Simulation summary

* Ga5AlAs6 [#156], lead-on-gallium substitution (PbGa) (site 5 of 5), 1 of 15 replaced: PET-OMAD-S (machine-learned potential) substitution energy 1.50 eV
* A7 antimony(0001) surface, 7.4 Å thick film: PBE+D3(BJ) γ_surf 0.42 J/m²
* PtNiGeSi [P21], (100) surface, 4.9 Å film: PBE γ_surf 0.58 J/m²
* K3Cl2Br(001) surface [#71], 6.9 Å thick film: PBE0@PBE calculated minimum direct energy gap 5.872 eV
* ZrCuSiAs(100) surface [#129], 7.3 Å thick film: PBEsol density of states N(E) averaged over approximately E_F ± 0.2 eV 0.514 states/eV per atom
* GeBi2Se4 [R3m]: r2SCAN+rVV10 calculated minimum direct energy gap 0.399 eV
* CoCuSi4 [R-3m], (11-20) surface, 3.8 Å film: PET-OMat-S (machine-learned potential) γ_surf 1.18 J/m²
* ordered Ga0.5Al1.5O3 [#146], lead-on-aluminum substitution (PbAl) (site 2 of 3), 1 of 12 replaced: PBEsol+D3(BJ) (remark: doubtful: it includes the strain energy of another functional's geometry) substitution energy 7.88 eV
* WMo2TiSe8 [P-6m2], neutral Mo vacancy, 36-atom cell: PBE+D3(BJ) average nearest-neighbor outward relaxation at the defect site -0.012 angstrom, largest displacement of a host atom 0.044 angstrom
* hcp magnesium metal(0001) surface, 12.8 Å thick film: rSCAN vacuum work function 3.85 eV [experiment: work function 3.84 eV (hcp, (0001) face)]
* HfSnGe2O8 [#82]: PBE calculated largest energy gap near the Fermi level 2.136 eV, calculated energy separation between the highest filled and lowest empty states 2.136 eV
* HfTiN2 [P4/mmm], (110) surface, 4.4 Å film: PBE (remark: doubtful: it includes the strain energy of another functional's geometry) γ_surf 1.30 J/m²
* ordered Sc0.5Al0.5N [#166], sulfur-on-nitrogen substitution (SN), 1 of 14 replaced: PBEsol substitution energy 2.34 eV
* Si3C(110) surface [#44], 6.5 Å thick film: PBEsol γ_surf 1.60 J/m²
* M'-yttrium tantalate, neutral vacant tantalum site (VTa), calculated in a cell of 24 atoms: PBEsol cell spin magnetic moment 5 μB, largest single-site spin moment (m_max) 0.792 μB
* K5Te3 [#2], bismuth-on-tellurium substitution (BiTe) (10-fold site), 1 of 12 replaced: PBE (remark: doubtful) substitution energy 2.10 eV
* ordered W0.5Mo0.5Te2 [#31], freestanding sheet, thickness of 4 layers: PBE+D3(BJ) mean NN distance 2.741 angstrom, vertical height h between the lowest and highest atoms 24.52 angstrom, average interlayer spacing 6.790 angstrom
* selenium [#152], neutral single vacancy (VSe), calculated in a cell of 27 atoms: LDA average nearest-neighbor outward relaxation at the defect site -0.107 angstrom, largest displacement of a host atom 0.201 angstrom
* Li2TaNbO6 [R3], neutral Nb vacancy, 40-atom cell: mBJ (remark: doubtful) calculated largest energy gap near the Fermi level 2.575 eV
* alpha-germanium monoselenide [#62], freestanding sheet, number of layers: 1: GLLB-SC (remark: doubtful) directionally averaged hole effective mass (harmonic mean) 0.189 m_e
* Ti4C3 [#12], +3% biaxial strain in the (10-10) plane: LDA density of states N(E) averaged over approximately E_F ± 0.4 eV 0.620 states/eV per atom
* Mn2CoNi(110) surface [#123], 4.0 Å thick film: PBE density of states N(E) averaged over approximately E_F ± 0.2 eV 1.212 states/eV per atom, spin polarization ratio near the Fermi energy 26.21 %, largest single-site spin moment (m_max) 3.422 μB
* ordered In0.8Al0.2P [#160]: PBEsol (remark: doubtful) ε_∞ (isotropic average) 10.70, long-wavelength index of refraction (isotropic average) 3.271
* CuAl5O8 [#53]: PBEsol Voigt–Reuss–Hill shear modulus 97.41 GPa, Hill-averaged Young's modulus 253.8 GPa, maximum phonon frequency at Γ (simulation cell) 794.0 cm^-1